Computed values

At the PBEsol level, the (111) surface plane of cubic Pu3Ga (t_film = 5.1 Å) (remark: not the ground state) shows a nearest-neighbor distance averaged over all atoms of 3.047 Å, a vertical distance between the film's topmost and bottommost nuclei of 2.610 Å and a minimum interatomic distance of 3.047 Å.

At the r2SCAN level, the (110) surface plane of TiRu2Pt2Al3 [P4mm] (t_film = 6.5 Å) shows an electronic density of states near the Fermi level (within about 0.2 eV) of 0.389 states/eV per atom.

According to PET-OMat-S (machine-learned potential), a neutral vacancy on the C sublattice in Mn2AuC [P63/mmc] (32-atom supercell, referenced to the pure elements) has a defect formation enthalpy ΔHf of 1.4 eV.

At the PBEsol+SOC level, a neutral vacancy on the Sn sublattice (site 2 of 2) in ordered Sn1.5Si1.5N4 [C2] (simulation box of 28 atoms) shows a net magnetic moment of the simulation cell (spin only) of 4 μB, a maximum local spin moment of 0.513 μB and a maximum absolute site-resolved orbital moment m_orb of 0.003 μB.

According to PBEsol, the (100) surface plane of V4Ru4Ir5 [I4/m] (t_film = 14.5 Å) has an electronic density of states near the Fermi level (within about 0.2 eV) of 0.984 states/eV per atom.

According to r2SCAN+rVV10, the (11-20) surface of Hf3NbN4 [R-3m] (4.7 Å film) has a surface formation energy of 3.1 J/m^2.

At the r2SCAN+rVV10 level, Ir substituting for Sb in SnSb2Te4 [R-3m] (1 in 8) shows a substitution energy of 0.5 eV.

At the r2SCAN level, neutral Hf on the Ni site in HfRhNiSn [F-43m] (simulation box of 32 atoms) shows an electronic density of states near the Fermi level (within about 0.4 eV) of 0.633 states/eV per atom.

According to HSE06, the (010) surface plane of ordered AlP0.8Sb0.2 [Cm] (t_film = 4.0 Å) has a computed smallest direct gap of 2.857 eV.

At the MACE-MPA-0 (machine-learned potential) level, the (110) surface plane of VSnS4 [Imma] (t_film = 9.8 Å) shows a surface formation energy of 0.2 J/m^2.

According to r2SCAN, the (001) surface plane of Ta2Pt [I4/mmm] (t_film = 12.7 Å) has an E_vac − EF of 5.0 eV.

At the r2SCANh level, neutral vanadium on the Y site in scheelite-type YVO4 (simulation box of 24 atoms) shows a computed HOMO-LUMO gap of 2.295 eV and a net magnetic moment of the simulation cell (spin only) of 2 μB.

According to PBEsol, HfPdSi [Pnma] has a density ρ of 10.99 g/cm3, a nearest-neighbor distance averaged over all atoms of 2.549 Å, a cell parameter a of 6.527 Å, a b-axis length of 3.850 Å, a c-axis lattice parameter of 7.526 Å and a mean separation ⟨d⟩ between hafnium and its 15 closest neighbors of 3.022 Å. In experiments on it, a = 6.57, b = 3.874, c = 7.565 Å (diffraction, on the paper's own axes).

According to PET-OMat-S (machine-learned potential), MnRhP [Pnma] has a lowest ω_opt(Γ) (< 0 if imaginary) of 87.41 cm⁻¹.

At the PBEsol level, Ti10ZnSb5 [C2] (remark: doubtful: the average over energy may be far from the value at the Fermi level itself, and can even change the other way) shows an electronic density of states near the Fermi level (within about 0.4 eV) of 0.931 states/eV per atom.

At the LDA level, a 2D form of LiTlCl4 [C2/m] (number of layers: 1) shows a CBM effective mass of 0.64 m0.